HSE06 predicts that GaIn4N4Sb [R3m, no. 160] has a volume per atom of 17.9 Å³/atom.
r2SCAN gives CuIrV2 [P4/mmm, no. 123] a calculated density of 11.26 g/cm^3, a nearest-neighbor distance averaged over all atoms of 2.629 Å, a lattice parameter a of 2.696 Å, a lattice parameter c of 7.254 Å and a mean distance between the iridium site and the 12 closest atoms of 2.656 Å.
HSE06 gives AsAuKRb [P21/m, no. 11] a calculated band-gap energy of 1.55 eV.
PBEsol gives AgZnZr2 [P4/mmm, no. 123] a volume per atom of 18.5 Å³/atom.
PBEsol predicts that AlBAsSb [Pmm2] (-1% biaxial strain in the (001) plane) has a volume per atom of 20.3 Å³/atom.
PET-MAD-S 1.6 (machine-learned potential) predicts that As3BGa3N [Amm2, no. 38] has a lowest optical-branch frequency at the BZ center (negative for an imaginary mode) of 79.83 1/cm.
PBEsol gives Si2CGe [Pmm2] (-2.25% uniaxial strain along [010]) a longest Ge–neighbour distance in the first coordination sphere of 2.315 Å.
LDA predicts that CaCu4In [F-43m] has a DOS within ~0.2 eV of EF of 0.474 states/eV per atom.
PBEsol gives Al2GaN4Sc [Pm, no. 6] a heat of formation of -1.31 eV atom⁻¹.
r2SCAN predicts that ZrTaAlC [P-6m2] has a heat of formation of -0.70 eV atom⁻¹.
SevenNet-l3i5+D3(BJ) (machine-learned potential) gives AsBaO6Sb [P312, no. 149] a lowest optical-branch frequency at the BZ center (negative for an imaginary mode) of 95.66 1/cm.
r2SCAN gives SeTeY2 [R3m, no. 160] (uniaxial [11-20] strain of -0.75%) a lattice parameter c of 21.86 Å, a calculated density of 6.024 g/cm^3, a nearest-neighbor distance averaged over all atoms of 2.909 Å, a shortest Y–X distance (X in the first shell) of 2.821 Å, a longest Y–neighbour distance in the first coordination sphere of 3.149 Å and an avg. transverse strain εT of 0.196 %.
HSE06 gives Y4SeS3Te2 [C2] a maximum zone-centre vibrational frequency of the computational cell of 315.9 1/cm and an Y2Se2Te–Y2S2Te mixing energy (Immm endmembers as reference) of 4.483 meV atom⁻¹.
HSE06 predicts that MgHfIrGa [F-43m] has a lattice parameter a of 6.372 Å, a calculated density of 11.93 g/cm^3, a nearest-neighbor distance averaged over all atoms of 2.759 Å and an average distance from Hf to its 8 nearest neighbors of 2.759 Å.
LDA predicts that BiGeSbSe4 [R3m] has a volume per atom of 24.9 Å³/atom.
optB86b-vdW gives Al3PAs2 [Imm2] a calculated direct band gap of 1.597 eV.
r2SCAN predicts that rutile-type O2Ru (uniaxial [100] strain of +1%) has a volume per atom of 10.4 Å³/atom. Experiment gives unstrained O2Ru (P42/mnm) a volume of 10.45 Å³/atom (diffraction).
MACE-MPA-0 (machine-learned potential) gives Au2ErGa2Sr [P-3m1, no. 164] a Voigt–Reuss–Hill shear modulus of 29.79 GPa, an E_Hill of 75.91 GPa, an elastic constant C11 of 123.3 GPa, an elastic constant C12 of 51.77 GPa, an elastic constant C13 of 29.58 GPa and an elastic constant C33 of 67.50 GPa.
PBEsol+DMFT gives C4Cr [P4/mnc, no. 128] a maximum dynamically screened moment of a d shell in the paramagnetic state of 2.238 μ_B and a largest instantaneous d-electron local moment of 2.805 μ_B.
SCAN gives AgGa2W [P4/mmm, no. 123] (remark: doubtful) an average Fermi velocity of 7.302 10⁵ m/s.
HSE06 predicts that Se3Y2 [C2/m, no. 12] has a shortest Y–X distance (X in the first shell) of 2.835 Å and a longest Y–neighbour distance in the first coordination sphere of 2.921 Å.
r2SCAN gives zinc-blende SiGe [F-43m] (+1% biaxial strain in the (111) plane) a volume per atom of 21.6 Å³/atom.
r²SCAN+rVV10 predicts that Cu5Ti [Cmmm, no. 65] has a volume per atom of 12.2 Å³/atom.
PET-OMat-S (machine-learned potential) predicts that Nb5In [P4/mmm] has a lowest optical-branch frequency at the BZ center (negative for an imaginary mode) of 63.96 1/cm.